DFT results

crystal	space group	system	functional	remark	result	measured
zinc germanium diarsenide	Pna21	-	Boltzmann equation in r²SCAN	-	share of the lattice thermal conductivity that is tunnelling between modes at 300 K by the Boltzmann equation in r2SCAN 1.17 %; ratio of the best direction's lattice thermal conductivity to the worst's at 300 K by the Boltzmann equation in r2SCAN 1.03; lattice thermal conductivity in its worst direction at 300 K by the Boltzmann equation in r2SCAN 16.45 W/(m K); mean width of the phonons, as a share of their frequency, at 300 K by the Boltzmann equation in r2SCAN 0.70 %; mean lattice thermal conductivity in r2SCAN at 300 K 16.7 W/(m K)	ZnGeAs2 (chalcopyrite, I-42d): thermal conductivity 0.114 W/(cm K)
Al5 Au3 Lu2	Cmc21	-	r2SCAN meta-GGA	-	resistivity at 300 K 25.9 μΩ cm	-
Ir1 Pt1 Sb3	R-3	-	r2SCAN meta-GGA	-	volume 22.6 Å³/atom	-
filled skutterudite PrRu4P12	-	-	r2SCAN meta-GGA	-	spin polarisation of the current, negative for the minority spin 0.00 %; lowest plasma frequency of any direction 1.57 eV; highest plasma frequency of any direction 1.57 eV; resistivity times mean free path 52.5 10⁻¹⁶ Ω m²; resistivity times mean free path, along the best axis 52.5 10⁻¹⁶ Ω m²; resistivity times mean free path, along the worst axis 52.5 10⁻¹⁶ Ω m²	-
Nb6C5H	C2/m	-	isotropic Eliashberg theory in r²SCAN	-	superconducting temperature by isotropic Eliashberg theory 9.9 K	-
aluminum monophosphide	Ima2	-	r2SCAN meta-GGA	-	density 2.08 g/cm³; cohesive energy 4.10 eV/atom	AlP (F-43m): cohesive energy 4.26 eV per atom; AlP (zincblende, F-43m): density 2.401 g/cm³
Be1 Ga2 O4	Pnma	-	HSE06 hybrid DFT	-	computed least direct gap 4.93 eV	-
Al3 Ge2 Os2 W1	P4/mmm	-	r²SCAN, with independent particles	-	film's extinction coefficient k at 193 nm 2.82; film's refractive index n at 193 nm 2.65; thickness for an optical density of 3 at 193 nm 36 nm	-
Au3 Hg1	Pmma	-	r2SCAN meta-GGA	-	density 16.27 g/cm³; energy above competing phases 25 meV/atom; cohesive energy 2.64 eV/atom; states at Fermi level 0.28 per eV per atom	-
BIG	R3c	-	r²SCAN+U	-	bulk modulus 147 GPa	-
hexagonal dilithium peroxide	P63/mmc	-	r2SCAN meta-GGA	-	electronic permittivity 2.89; lowest optical vibration 136 cm⁻¹; highest vibration at Γ, with the longitudinal shift 824 cm⁻¹; polar coupling factor 1/ε∞ − 1/ε0 0.230	-
Tm3O4F	C2/m	-	r2SCAN meta-GGA	-	formation energy -4.07 eV/atom	-
CaCo2O4	Pnma	(111) surface, no spin	r²SCAN+rVV10	-	surface energy 2.41 J/m2	-
B1 Co1 Fe1	Fmmm	(011)-oriented surface	r2SCAN meta-GGA	-	surface energy 2.68 J/m2	-
Al1 Ga3 Se3 Te1	Cm	-	r²SCAN+D4	-	shear modulus 17 GPa; Young's modulus 42 GPa	-
B1 Ba1 F1 O3 Zn1	P-6	-	r2SCAN meta-GGA	-	volume 13.6 Å³/atom	volume 13.59 Å³/atom (diffraction)
boron monosulfide	I4/m	-	r²SCAN, of the electrons alone, at long wavelengths	-	birefringence 0.193; refractive index 2.487	-
Ce1 O8 Pd6	Fm-3m	temperature: 300	r2SCAN meta-GGA	-	lattice thermal conductivity along c at 300 K by the Boltzmann equation in r2SCAN 34.15 W/(m K); rise in the lattice thermal conductivity in r2SCAN at 300 K with one isotope of each element 12.8 %	-
Mo2C	Pbcn	(110) surface	DFT-LDA	-	work function 4.12 eV	Mo2C (phase not stated): work function 4.74 eV
Al1 Nb1 O3	Pca21	temperature: 300	Boltzmann equation in PET-MAD, on a structure that the potential relaxed and DFT didn't	-	share of the lattice thermal conductivity that is tunnelling between modes at 300 K by the Boltzmann equation in a learned potential 1.18 %; share of the heat-carrying phonons' scattering that is by four-phonon collisions at 300 K by the Boltzmann equation in a learned potential 1.9 %; free path beyond which half of the heat is carried at 300 K by the Boltzmann equation in a learned potential 63.5 nm; lattice thermal conductivity along a at 300 K by the Boltzmann equation in a learned potential 42.60 W/(m K); lattice thermal conductivity along b at 300 K by the Boltzmann equation in a learned potential 7.31 W/(m K); lattice thermal conductivity along c at 300 K by the Boltzmann equation in a learned potential 52.62 W/(m K)	-
Cs2NaInSb2	Ibam	-	r²SCAN+rVV10	-	formation energy -0.65 eV/atom	-
N4 W2 Zr1	Cc	(101)-oriented surface	r2SCAN meta-GGA	may be polar	surface energy 2.68 J/m2	-
O6 Sb1 Te1 Tl1	Imma	-	r²SCAN+rVV10	-	bulk modulus 133 GPa	-
H1 I2 K1	P21/m	-	r²SCANh, of the electrons alone, at long wavelengths	-	birefringence 0.412; refractive index 1.719	-
Cu1 Ge1 Ru4 Ta2	P4/mmm	-	r2SCAN meta-GGA	-	volume 14.4 Å³/atom	-
zircon-type NbBO4	-	gap: G0W0	MPB, on r²SCAN with the gap of G0W0@r²SCAN	-	shortest wavelength at which a waveguide's dispersion is anomalous 552 nm	-
Ta8 W1	I4/mmm	-	r2SCAN meta-GGA	-	formation energy -0.02 eV/atom	-
As2 Ni1 S4	P21/c	-	HSE06+D3	-	formation energy -0.21 eV/atom	-
Cu1 Gd1 La1 O4	Pbcm	-	HSE06, on the structure from r²SCAN+U, of the electrons alone, at long wavelengths	-	refractive index 2.170; birefringence 0.144	-
Re3Ir	P63/mmc	-	r2SCAN meta-GGA	-	volume 14.5 Å³/atom	-
Ge1 Mg1 Y1	P-62m	-	r2SCAN meta-GGA	-	density 4.66 g/cm³; energy above competing phases 79 meV/atom; cohesive energy 3.91 eV/atom; states at Fermi level 0.30 per eV per atom	-
NbO2	P21/c	(001) surface	r²SCAN+rVV10	-	surface energy 1.32 J/m2	-